Calculated properties

Q: What does GGA-PBEsol give for a neutral vacancy on the arsenic sublattice (V_As) in Ti2BaAs2O (P4/mmm, No. 123) (24-atom supercell, elemental reference states) (remark: doubtful: it includes the strain energy of another functional's geometry)?
A: The formation enthalpy is 2.66 eV.

Q: What does GGA-PBEsol give for the (110) facet of niobium tetratelluride (NbTe4) (P4/mcc, No. 124) (9.2-Å-thick slab)?
A: The workfunction is 4.11 eV.

Task: estimate the GGA-PBEsol result for ordered Li2Se0.25S0.75 (Pm-3m, No. 221).
Answer: static k value 7.6

Task: estimate the PBE0@PBE result for rutile germania.
Answer: calculated band gap 4.06 eV
Experimentally, GeO2 (P42/mnm) has a band gap of 4.68 eV (rutile, 10 K, optical absorption).

Q: What does vdW-DF2 give for O substituting for N (site 4 of 6) in HfTiN2 (P3m1) (16.7% O)?
A: The D(E) averaged from about 0.4 eV below to about 0.4 eV above EF is 0.392 states/eV per atom.

Task: estimate the r²SCAN result for TaNbTe8 (P422) (remark: doubtful: the cell and its end members may not have kept one structure).
Answer: E_mix (ref. NbTe4 and TaTe4, both P4/mcc) -0.862 meV atom⁻¹

Task: estimate the PET-OMat-S (machine-learned potential) result for a neutral H interstitial in hcp Hf (P63/mmc) (36-atom cell, from the pure elements).
Answer: formation enthalpy -0.52 eV

Q: What does HSE06@PBE give for the (010) surface of GeSi2N4 (P21/m) (4.4 Å film)?
A: The ionization potential (IP) is 6.77 eV.

Q: What does GGA-PBEsol give for ordered Hf0.5Zr0.5O2 (P2_1, No. 4)?
A: The shortest interatomic distance d_min is 2.041 Å.

Q: What does GGA-PBEsol give for Sn substituting for Al (12-fold site) in La3Al11 (C2/m) (1 in 22)?
A: The substitution energy is -0.01 eV.

Q: What does r2SCAN+D3(BJ) give for MoWS3Se (Cm, No. 8)?
A: The directionally averaged hole effective mass (harmonic mean) is 0.737 m0.

Task: estimate the GGA-PBEsol result for the (11-20) surface of TaC (P63/mmc) (5.6 Å film).
Answer: D(E) averaged from about 0.2 eV below to about 0.2 eV above EF 0.417 states/eV per atom

Task: estimate the GGA-PBE result for zirconium at the titanium position (Zr_Ti) in Co4CrTi (F-43m, No. 216) (1 out of 4).
Answer: substitution energy -0.16 eV

Q: What does RPBE give for SnCuAs2(110) (I-42d, No. 122) (4.1-Å-thick slab)?
A: The workfunction is 4.86 eV.

Task: estimate the BLYP result for monoclinic lithium metazirconate(010) (C2/c, No. 15) (4.5-Å-thick slab) (remark: doubtful: it includes the strain energy of another functional's geometry).
Answer: surface energy γ 2.49 J/m^2

Task: estimate the GGA-PBE result for palladium diselenide (PdSe2) (Pa-3, No. 205).
Answer: a-axis lattice constant 6.268 Å, mass density 7.131 g/cm3, average distance from each atom to its closest neighbor 2.499 Å and shortest interatomic distance d_min 2.436 Å
Experimentally, PdSe2 (distorted pyrite-type orthorhombic, Pbca) has a density of 6.77 g/cm³.

Task: estimate the GGA-PBEsol result for MnNaP(100) (P4/nmm, No. 129) (11.1-Å-thick slab).
Answer: magnetic moment 0.57 μ_B/atom

Task: estimate the r²SCAN result for the (100) surface of marcasite-type RuAs2 (Pnnm) (13.6 Å film).
Answer: workfunction 4.87 eV

Q: What does optB88-vdW give for a sheet of TiZnSb2 (R3m, No. 160) (3 ML) (remark: doubtful)?
A: The ionization potential (IP) is 4.55 eV.

Task: estimate the PET-MAD-S 1.6 (machine-learned potential) result for the (11-20) surface of RbScO2 (R-3m) (9.6 Å film).
Answer: surface energy γ 0.84 J/m^2

Task: estimate the PET-MAD-S 1.6 (machine-learned potential) result for Pb3SeTe2(11-20) (P-3m1, No. 164) (6.8-Å-thick slab).
Answer: surface energy γ 0.53 J/m^2

Task: estimate the SCAN result for ordered Si0.5Ge0.5 (Ama2, No. 40) (remark: doubtful: it includes the strain energy of another functional's geometry).
Answer: ΔEf 0.02 eV atom⁻¹

Q: What does r²SCAN give for GeSi3C3Sn(11-20) (P3m1, No. 156) (6.8-Å-thick slab)?
A: The ionization potential (IP) is 4.79 eV.

Task: estimate the MEAM (force field) result for MnCoFeNi5 (P4/mmm).
Answer: bulk modulus B 180 GPa